[PBEsol] ordered Zr0.25Ti0.75O2 (Cm), -1.5% biaxial strain in the (010) plane: calculated smallest direct gap = 2.577 eV
[PBE] ordered Mg0.25Zn0.75O (Amm2), +0.75% uniaxial strain along [001]: energy relative to the unstrained cell = 0.219 meV/atom, uniaxial stress, positive in tension = 0.856 GPa
[PBE] LaYAl2O6 (I-42m), +1.6% uniaxial strain along [100]: calculated smallest direct gap = 3.716 eV
[PET-OMAD-S (machine-learned potential)] SnGe3Se3Te (Pm) (remark: doubtful: it includes the strain energy of another functional's geometry): formation energy = -0.22 eV/atom
[PBEsol] ZrVN2 (P-6m2): formation energy = -1.43 eV/atom
[PET-MAD-S 1.6 (machine-learned potential)] Ta3NbO10 (Amm2), at 3 GPa: volume = 16.6 Å³/atom
[PBEsol] Hg4CdSeTe4 (I-4): volume = 32.6 Å³/atom
[PBE] stannic selenide, two-dimensional structure, -1.2% uniaxial strain in its plane, at right angles to a shortest lattice vector (remark: without LO-TO splitting): highest zone-center phonon = 252 cm-1
[HSE06] Al6PAs5 (P3m1): calculated smallest direct gap = 2.835 eV
[LDA] HfNbC2 (P4/mmm): bulk modulus = 304 GPa
[PBEsol] NbZr2O6 (Immm), at 4 GPa: lattice constant a = 3.546 Å, lattice constant b = 4.983 Å, lattice constant c = 10.64 Å, density = 6.564 g/cm³, mean distance to the nearest neighbour = 2.150 Å, mean distance from the Nb site to its 8 nearest neighbours = 2.144 Å
[SevenNet-l3i5 (machine-learned potential)] InGaAl2O6 (R3): bulk modulus = 193 GPa
[PBEsol] Ni4Al3Sn (Im-3m): volume = 12.6 Å³/atom
[LDA] PtNiSi2 (Pmc21), -1% biaxial strain in the (010) plane: volume = 13.0 Å³/atom
[rSCAN] rock salt bismuth monoselenide, at 2 GPa: volume = 27.8 Å³/atom [experiment: BiSe (Fm-3m) at ambient pressure: volume = 26.87 Å³/atom (diffraction)]
[LDA] Li2TeO3 (Cc) (remark: without LO-TO splitting): highest zone-center phonon = 715 cm-1
[PBEsol] Yb2RbTlS2Se2 (R3m), -3.6% biaxial strain in the (0001) plane: strain normal to the (0001) plane = 3.386 %
[revTPSS] MnFePd6 (P4/mmm) (remark: doubtful: it includes the strain energy of another functional's geometry): formation energy = -0.19 eV/atom
[PBEsol] Ba2TeSeO6 (Pm) (remark: doubtful): hole mass (harmonic mean over directions) = 1.465 m_e
[PBE] ordered In0.25Ga0.75N (P3m1): lattice constant a = 3.303 Å, lattice constant c = 10.83 Å, density = 6.165 g/cm³, mean distance to the nearest neighbour = 1.985 Å
[PBEsol] Sr2HfZrO6 (P4/mmm): formation energy = -3.42 eV/atom
[LDA] CdAlS2Cl (P2/m): transverse speed of sound in a polycrystal = 2.414 km/s, elastic Debye temperature = 289.0 K
[HSE06@PBE] gallium monosulfide, two-dimensional structure, -0.8% uniaxial strain along a shortest lattice vector: calculated band gap = 3.51 eV
[PBE] LaRu2Ge2 (I4/mmm), at 8 GPa: calculated band gap = 0.00 eV
[PBEsol] CaAlMn2Bi4 (Pmm2), on the lattice of CaMgMn2Bi4 (remark: doubtful: the result may have an error that comes from the set-up or the analysis): mean distance from the Al site to its 12 nearest neighbours = 3.218 Å
[PBEsol] ilmenite-type MnGeO3 (R-3), +2% uniaxial strain along [0001]: largest spin moment on one atom = 4.279 μB, energy relative to the unstrained cell = 2.408 meV/atom, uniaxial stress, positive in tension = 3.889 GPa [experiment: MnGeO3 (R-3): ordered moment = 4.6 μB (for Mn, at 4.2 K, by neutron diffraction, on a powder)]
[SevenNet-0 (machine-learned potential)] CoNi3Si4 (Pm): formation energy = -0.54 eV/atom
[PBE] 18H-carborundum (P3m1) (remark: doubtful: it includes the strain energy of another functional's geometry): formation energy = -0.24 eV/atom [experiment: SiC (phase not stated): formation enthalpy = -15 kcal/mol (298 K)]
[AM05] caesium lead triiodide (I4/mcm), +1.2% uniaxial strain along [100]: calculated band gap = 1.50 eV
[PBEsol] zinc(II) chloride, two-dimensional structure: mean distance to the nearest neighbour = 2.446 Å, height between the outermost atoms = 2.725 Å, lattice constant a = 3.518 Å, mean distance from the Zn site to its 6 nearest neighbours = 2.446 Å
[SevenNet-0 (machine-learned potential)] InGa4Al3N8 (Cm), +2% uniaxial strain along [001]: energy relative to the unstrained cell = 3.497 meV/atom, uniaxial stress, positive in tension = 4.791 GPa
[r2SCAN] Cr3NiPb4 (P-3m1): density = 9.673 g/cm³, mean distance to the nearest neighbour = 2.753 Å, lattice constant a = 4.306 Å, lattice constant c = 11.16 Å, mean distance from the Pb site to its 6 nearest neighbours = 2.853 Å